Computed values

* Br1 S1 V1 [No. 59]: r²SCAN+rVV10 largest atomic magnetic moment 1.78 μB, saturation magnetization 0.35 T
* N2 Zn3 [No. 166]: r²SCAN mean atomic volume 11.9 A^3/atom
* Si1 Ti2 Zn3 [No. 10]: r²SCAN mean atomic volume 15.0 A^3/atom
* As4 Te4 [No. 14]: r²SCAN+rVV10 ρ 5.55 g/cc, E_hull (compound itself excluded from the hull) 57 meV atom⁻¹, cohesive energy Ec 2.73 eV atom⁻¹
* B1 Ni1 Te3 [No. 2]: r²SCAN+rVV10 total magnetic moment per atom 0.00 μ_B/atom
* Al2 Ba1 Ge1 [No. 59]: r²SCAN ΔHf -0.41 eV atom⁻¹
* O'3-NaNiO2 [C2/m]: r²SCAN mean atomic volume 9.8 A^3/atom; vs measured: volume = 9.98 Å³/atom (diffraction)
* Au3 Cs2 [No. 71]: r²SCAN mean atomic volume 31.7 A^3/atom
* Fe2 O5 V1 [No. 36]: r²SCAN+U modulus of rigidity (G) 72 GPa, Young's modulus 190 GPa
* Ba3 Cr1 S5 [No. 193]: r²SCAN ΔHf -1.86 eV atom⁻¹
* Fe4 Ni1 Pt2(103) [No. 139]: r²SCAN specific surface energy 2.14 J/m^2
* MgVCrCuZnSn [C2/m]: r²SCAN (remark: the magnetic order is undecided) largest atomic magnetic moment 3.71 μB, saturation magnetization 0.00 T, absolute DOS spin polarization at EF 0.00 %
* ZrSnS3 [Pnma]: an optimally tuned hybrid (PBE-based) optimally tuned short-range exact-exchange fraction 25.7 %, spread of the WF selected for tuning 4.45 Å²
* B3 Ni1 [No. 12]: r²SCAN total magnetic moment per atom 0.00 μ_B/atom
* Hf1 N2 [No. 205]: r²SCAN total magnetic moment per atom 0.00 μ_B/atom
* Mn1 Ru3 [No. 221], j: 0.58, double counting: fixed, bands: pbesol, kelvin: 600: PBEsol+DMFT at 600 K with J = 0.58 eV and a fixed double counting share of the density of states projected onto magnetic ions at the poorer gap edge in dynamical mean-field theory (0 if there is no gap or a wide band sets it) 0.00 %